DFT results

Calculations on W on the vanadium site (W(V)) in vanadium molybdenum boride V2MoB6 (P6/mmm, No. 191) (1 out of 6) with PBEsol yield an a of 5.234 Å, a cell length c of 3.081 Å, a ⟨d⟩ from the doped site to its 12 NNs of 2.351 Å and a volumetric strain based on volume per atom of 1.414 %.
With GFN1-xTB (tight binding), we obtain for P substituting for C (site 1 of 2) in GeSi11C2 (R3m) (1 in 6) a density of states N(E) averaged over approximately E_F ± 0.4 eV of 0.174 states/eV per atom.
With PBEsol, we obtain for Cl on the S site (ClS) (site 2 of 2) in a sheet of nickel copper sulfide NiCuS4 (1 out of 24) a vacuum work function of 5.12 eV.
With r2SCAN+D3(BJ), we obtain for the niobium tin sulfide Nb2Sn3S10 (C2/m, No. 12) a formation energy from the elements of -0.81 eV/atom.
Calculations on the Mg-Zr-Rh compound Mg2ZrRh (P4mm, No. 99) with PET-MAD-S 1.6 (machine-learned potential) (remark: doubtful: it relaxed to a cell whose proportions differ from the given one's by over 8%; without LO-TO splitting) yield a highest optical phonon frequency at Γ of 273 cm^-1.
Calculations on a (10-10) slab of Ir-Ni compound IrNi5 (P-62m, No. 189) (film 11.3 angstroms in thickness) with PBEsol+DMFT yield a long-time d-shell moment in the paramagnet (maximum over sites) of 0.546 μB, a maximum equal-time d-shell moment of 1.064 μB and an effective mass enhancement of 1.987.
Calculations on the Zr-Fe-Zn compound Zr5FeZn4 (P4/mmm, No. 123) with PET-OMat-S (machine-learned potential) (remark: without LO-TO splitting) yield a highest optical phonon frequency at Γ of 212 cm^-1.
With r2SCAN+D3(BJ), we obtain for SnZrS3 (Pnma) a V/N of 23.9 Å³ per atom. In experiments on it, the volume is 23.63 Å³/atom (295 K, diffraction).
Calculations on a neutral vacant Pt site (VPt) (site 2 of 3) in La-Sc-Pt-Ga compound La2ScPt4Ga3 (P-4m2, No. 115) (30-site supercell, all Δμ = 0 relative to the elemental phases) with MACE-MPA-0 (machine-learned potential) yield a defect formation enthalpy ΔH_f of 1.69 eV.
Calculations on Cd on the Al site (CdAl) (next to 5 Al, 8 Cu and 1 Zr) in Zr-Cu-Al compound ZrCu7Al5 (Cm, No. 8) (1 out of 10) with HSE06 yield a substitution energy of 0.94 eV.
With PBEsol, we obtain for Zn3Si2GeP6 (C2, No. 5) a directionally averaged hole effective mass (harmonic mean) of 0.237 m_e, a Hill-averaged shear modulus G_H of 52.59 GPa, an E_VRH of 132.0 GPa, a highest phonon frequency at q = 0 for the cell used in the calculation of 487.3 cm^-1, a mixing enthalpy with respect to P-4m2 ZnGeP2 and P-4m2 ZnSiP2 of -0.478 meV per atom and a VRH Poisson's ratio of 0.255.
Calculations on a neutral S-on-As antisite defect (SAs) (site 1 of 2) in Y8SiAs4S3 (R-3m, No. 166) (32-site supercell, all Δμ = 0 relative to the elemental phases) with HSE06 (remark: doubtful: it includes the strain energy of another functional's geometry) yield a defect formation enthalpy ΔH_f of -0.75 eV.
With LDA, we obtain for a neutral Hf vacancy (next to 12 Al, 1 Hf and 3 Sc) in ScHf3Al8 (P3m1) (36-atom cell) a density of states N(E) averaged over approximately E_F ± 0.4 eV of 0.417 states/eV per atom.
With HSE06, we obtain for S on the P site (SP) in rubidium potassium mercury phosphide Rb2K2HgP2 (R-3m, No. 166) (1 out of 8) a calculated width of the largest electronic gap close to E_F of 0.940 eV and a largest local magnetic moment (spin contribution) of 0.019 μB.
With HSE06, we obtain for the aluminum bismuth oxide AlBiO3 (C2/m, No. 12) a calculated bandgap of 3.73 eV.
With WC, we obtain for S on the N site (SN) in Ta4Al2CN (P-3m1, No. 164) (1 out of 4) (remark: doubtful: it includes the strain energy of another functional's geometry) a substitution energy of 3.17 eV.
With BEEF-vdW, we obtain for the La-Au-Zn compound LaAuZn2 (Cmcm, No. 63) a calculated bandgap of 0.00 eV.
With HSE06, we obtain for ordered MgZr0.5Ti0.5O3 (R3, No. 146) a V/N of 10.8 Å³ per atom.
Calculations on a (110) slab of La2AuP2O (C2/m, No. 12) (film 11.9 angstroms in thickness) with HSE06 (remark: doubtful: it includes the strain energy of another functional's geometry) yield a γ_surf of 1.11 J/m2.
With optB88-vdW, we obtain for Cd on the Al site (CdAl) (site 1 of 3) in orthorhombic MnAl6 (1 out of 36) a density of states N(E) averaged over approximately E_F ± 0.4 eV of 0.359 states/eV per atom.
With LDA, we obtain for a 2D slab of ordered Sb2Se1.5Te1.5 (Cm, No. 8) (2L) a calculated bandgap of 0.33 eV. Experimentally, bulk Sb2Se1.5Te1.5 (alloy) has an optical gap of 0.09 eV (optical properties).
Calculations on Nb on the vanadium site (Nb(V)) in Ta-V-Co compound Ta2V3Co (R-3m, No. 166) (1 out of 12) with HSE06 yield a substitution energy of 0.67 eV.
With HSE06, we obtain for the lead tantalum vanadium oxide PbTa2V2O11 (R-3m, No. 166) a V/N of 15.1 Å³ per atom.
With HSE06, we obtain for Cl on the Se site (ClSe) in AgAlGeSe4 (I-4, No. 82) (1 out of 20) a substitution energy of 0.08 eV.
Calculations on a neutral vacant Cs site (VCs) (10-fold site) in cesium cadmium chloride Cs3CdCl5 (I4/mcm, No. 140) (36-site supercell, all Δμ = 0 relative to the elemental phases) with PBEsol yield a defect formation enthalpy ΔH_f of 5.11 eV.
Calculations on Cl on the S site (ClS) in Sc4PSe2S (P2/m, No. 10) (1 out of 4) with MACE-MPA-0 (machine-learned potential) yield a substitution energy of 1.34 eV.
Calculations on Yb4H4Br3Cl (I4mm, No. 107) with PBEsol yield a V/N of 18.1 Å³ per atom.
With WC, we obtain for ordered Cu4Sn0.5Ge0.5 (P422, No. 89) (remark: doubtful: it includes the strain energy of another functional's geometry) a mixing enthalpy with respect to P4/nbm Cu4Ge and P4/nbm Cu4Sn of 15.44 meV per atom.
With HSE12s, we obtain for La4PSb3 (Cmmm) a calculated bandgap of 0.00 eV.
Calculations on a (100) slab of Ti-V compound TiV5 (Cmmm, No. 65) (film 6.4 angstroms in thickness) with r2SCAN yield a density of states N(E) averaged over approximately E_F ± 0.2 eV of 1.611 states/eV per atom.
With PET-OMat-S (machine-learned potential), we obtain for the Sc-Ir-Ga-Al compound Sc3IrGa2Al3 (P-62m, No. 189) a V/N of 17.8 Å³ per atom.
With r2SCAN, we obtain for the (100) surface of ScGeSe (P4/nmm) (11.0 Å film) a vacuum work function of 4.43 eV.